Calculated properties

monoclinic Pt3PdSi4 (Pm, monoclinic), +1.2% biaxial strain parallel to (100) | SevenNet-0 (machine-learned potential) | average volume per atom 15.5 Å³ per atom
alpha-MgSO4, -0.5% biaxial strain parallel to (001) | r2SCAN meta-GGA | average volume per atom 10.8 Å³ per atom; vs measured: unstrained MgSO4 (Cmcm): volume = 11.03 Å³/atom (300 K, diffraction)
Ti2V3MoN6 (P3m1), at 15 GPa | DFT (PBE) | average volume per atom 8.8 Å³ per atom
orthorhombic CsNiFeF6 (Imma, orthorhombic) | PBE+U | average volume per atom 16.1 Å³ per atom
trigonal ordered Mg0.25Zn0.75O (P3m1, trigonal) | PET-OMat-S+D3(BJ) (machine-learned potential) | average volume per atom 12.1 Å³ per atom
CdZn3S2Te2 (P-4m2), -0.8% biaxial strain in the (001) plane | CHGNet 0.3.0 (machine-learned potential) (remark: doubtful: it relaxed to a cell whose proportions differ from the given one's by over 8%) | average volume per atom 26.1 Å³ per atom
rhombohedral YOF (R-3m), +2.4% biaxial strain in the (0001) plane | PET-MAD-S 1.6 (machine-learned potential) | average volume per atom 13.5 Å³ per atom; vs measured: unstrained YOF (R-3m): volume = 13.10 Å³/atom (diffraction)
trigonal In8N5P3 (P3m1, trigonal), +3% biaxial strain parallel to (0001) | r2SCAN meta-GGA | average volume per atom 19.6 Å³ per atom
AlHf2TaO8 (I-4) | DFT (PBEsol) | average volume per atom 10.3 Å³ per atom
tetragonal YCo2Ge2 (I4/mmm, tetragonal) | DFT (PBEsol) | average volume per atom 15.3 Å³ per atom
monoclinic FeCo2Ni (C2/m, monoclinic) | EAM (force field) | average volume per atom 11.2 Å³ per atom
monoclinic Cr4ZrMo3N8 (Cm, monoclinic), -1.2% uniaxial strain parallel to [010] | PET-OMat-S (machine-learned potential) | average volume per atom 9.4 Å³ per atom
Si (Ia-3), +3% biaxial strain in the (001) plane | DFT-LDA | average volume per atom 18.5 Å³ per atom; vs measured: unstrained Si (Ia-3): volume = 18.26 Å³/atom (diffraction)
trigonal ordered MoS0.25Se1.75 (P3m1, trigonal), +1% biaxial strain parallel to (0001) | PET-OMat-S+D3(BJ) (machine-learned potential) | average volume per atom 19.7 Å³ per atom
AuIn2 (Fm-3m) | MS2 | average volume per atom 22.9 Å³ per atom; vs measured: volume = 22.91 Å³/atom (diffraction)
orthorhombic ordered CuCl0.5Br0.5 (Amm2, orthorhombic) | PET-OMAD-S (machine-learned potential) | average volume per atom 17.1 Å³ per atom
cubic Ca3Ru2 (P4132, cubic) | DFT (PBEsol) | average volume per atom 21.3 Å³ per atom
orthorhombic IrCu3 (Cmmm, orthorhombic), 12 GPa | r2SCAN meta-GGA | average volume per atom 12.0 Å³ per atom
orthorhombic CsGeI2Br (Pmmm, orthorhombic) | DFT (PBEsol) | average volume per atom 37.6 Å³ per atom
simple hexagonal Sn | PET-OMAD-S (machine-learned potential) | average volume per atom 26.7 Å³ per atom; vs measured: Sn (I41/amd): volume = 27.06 Å³/atom (298 K, diffraction)
cubic GdOsGa3 (Pm-3m, cubic) | PBE+U | average volume per atom 18.1 Å³ per atom
tetragonal WAs (I41md, tetragonal) | PET-MAD-S 1.6 (machine-learned potential) | average volume per atom 16.2 Å³ per atom
PbSiCSn (P3m1) | DFT (PBEsol) | average volume per atom 21.5 Å³ per atom
tetragonal PtCd2Zn (P4/mmm, tetragonal) | optB88-vdW | average volume per atom 18.7 Å³ per atom